Calculated properties

NbPt2 (Immm) (+4.5% shear deformation between [100] and [001]) was studied in HISS, where its calculated energy gap equals 0.00 eV. SrCu2 (I41/amd) was studied in GGA-PBEsol, where its incompressibility equals 54 GPa. NbAu2Ag (P4/mmm) was studied in PET-OMAD-S (machine-learned potential), where its elastic tensor component C44 equals 65.09 GPa, its Hill-averaged Poisson ratio equals 0.381, its longitudinal sound velocity vl (polycrystalline) equals 3.696 km s⁻¹, its polycrystalline transverse sound velocity equals 1.623 km s⁻¹ and its θD^el equals 212.8 K. Within GGA-PBEsol, WNbGeSi3 (Cm) is found to have a lowest zone-center optical phonon frequency (negative if imaginary) of 154.4 cm⁻¹, an electron-phonon coupling constant λ of 0.225 and an electron MFP at 300 K of 12.71 nm. Zr4GaGeC2 (P-6m2) was studied in HSE03, where its lowest zone-center optical phonon frequency (negative if imaginary) equals 73.09 cm⁻¹. Within MS2, C15 ZrCo2 (Fd-3m) (-1.6% uniaxial strain along [001]) is found to have a density of states within about 0.2 eV of the Fermi energy of 1.238 states/eV per atom, a strain energy of 2.338 meV atom⁻¹ and a uniaxial normal stress (compression negative) of -3.484 GPa. CaFe2O4-type SrIn2O4 ((010) in-plane biaxial strain of -3%) was studied in r2SCAN meta-GGA, where its distance from In to its farthest first-shell neighbor equals 2.256 Å and its (010) out-of-plane strain equals 2.208 %. Sc2ZrTiAu8 (I4/mmm) was studied in GGA-PBEsol, where its incompressibility equals 156 GPa. Within GGA-PBEsol, NaBSiS4 (I-4) is found to have a lowest zone-center optical phonon frequency (negative if imaginary) of 96.17 cm⁻¹, an average high-frequency dielectric constant of 5.102, a direction-averaged n(0) of 2.259 and a linear birefringence (e-ray index minus o-ray index) of -0.024. Within GGA-PBEsol, BaTiAsPS8 (P3) is found to have a hole effective mass (harmonic mean over directions) of 0.954 m_0 and an energy relative to the composition-weighted average of BaTiP2S8 and BaTiAs2S8 in their P-3 forms of 1.061 meV atom⁻¹. Al5Sb3As2 (Cm) ((001) in-plane biaxial strain of +0.75%) was studied in rVV10, where its calculated energy gap equals 1.08 eV. BaSrSi (F-43m) was studied in GGA-PBEsol (remark: without LO-TO splitting), where its highest-frequency Γ mode without LO–TO splitting equals 167 cm⁻¹. Mg2Ag2Ga2SeS5 (P1) was studied in r²SCAN+D3(BJ), where its electron effective mass equals 0.21 m_0. Cu2SiO3 (Imm2) was studied in MS1, where its density of states within about 0.2 eV of the Fermi energy equals 0.274 states/eV per atom. Ta4Cu3AgAl4 (P2/m) was studied in MACE-MPA-0 (machine-learned potential), where its incompressibility equals 186 GPa. RbAuSe2O8 (P-1) was studied in HSE06 hybrid DFT (remark: doubtful), where its electron effective mass equals 3.97 m_0. NbCrCo (Imma) (P = 6 GPa) was studied in PET-OMat-S (machine-learned potential), where its lowest zone-center optical phonon frequency (negative if imaginary) equals 127.4 cm⁻¹. Within r²SCAN+D3(BJ), CaZn2SeO6 (R-3) (at the lattice parameters of CaZn2TeO6) is found to have a calculated smallest direct gap of 2.491 eV. Within B3PW91, vacancy-ordered double perovskite Cs2PbCl6 is found to have a calculated energy gap of 2.78 eV. Within SOGGA, CsTlO2 (R3m) (remark: without LO-TO splitting) is found to have a highest-frequency Γ mode without LO–TO splitting of 402 cm⁻¹. SrCoO6Br (P312) (uniaxial strain ε = +1% along [0001]) was studied in DFT-LDA, where its calculated energy gap equals 0.82 eV. In2GaP2Sb (I-4m2) was studied in evGW0@r²SCAN, where its calculated smallest direct gap equals 0.847 eV. Within r2SCAN meta-GGA, ZnHfO3 (R3c) (at the lattice parameters of ZnTiO3) is found to have a static dielectric constant κ of 15.9. Within r²SCAN+D3(BJ), 3R-NbSe2 (R3m) (+1% biaxial strain in the (0001) plane) is found to have a cell volume per atom of 22.4 A^3/atom. In experiments on unstrained NbSe2 (R3m), the volume is 21.62 Å³/atom (diffraction). S (P3221) (+0.75% uniaxial strain along [0001]) was studied in HSE06+BSE, where its Eb^exc of the direct-exciton ground state equals 0.787 eV, its lowest bright exciton energy equals 2.949 eV and its refractive index at λ = 589 nm from the Bethe–Salpeter equation equals 2.629. In the lab, unstrained S (Fddd) shows a refractive index of 2.038 (native sulphur). ScNbO4 (F-43m) was studied in HSE06 hybrid DFT, where its cell volume per atom equals 28.2 A^3/atom. Cd4MgSe5 (R-3m) (on the lattice of Ca4MgSe5) was studied in GGA-PBEsol, where its density of states within about 0.2 eV of the Fermi energy equals 0.258 states/eV per atom. Within GGA-PBEsol, ZrIrP (F-43m) is found to have a cell volume per atom of 17.8 A^3/atom. MgHfN2 (I41/amd) (uniaxial strain ε = +3.6% along [100]) was studied in GGA-PBEsol, where its strain energy equals 14.71 meV atom⁻¹ and its uniaxial normal stress (compression negative) equals 11.36 GPa. SrAlInSnO6 (R3) ((11-20) in-plane biaxial strain of -2%) was studied in r2SCAN meta-GGA, where its static dielectric constant κ equals 8.9. Ca2RhGaN (P4/mmm) was studied in GGA-PBEsol, where its ΔEf equals -0.60 eV/atom. CuAg3 (P-6m2) was studied in r2SCAN meta-GGA, where its c-axis resistivity–mean free path product equals 8.999 10⁻¹⁶ Ω m².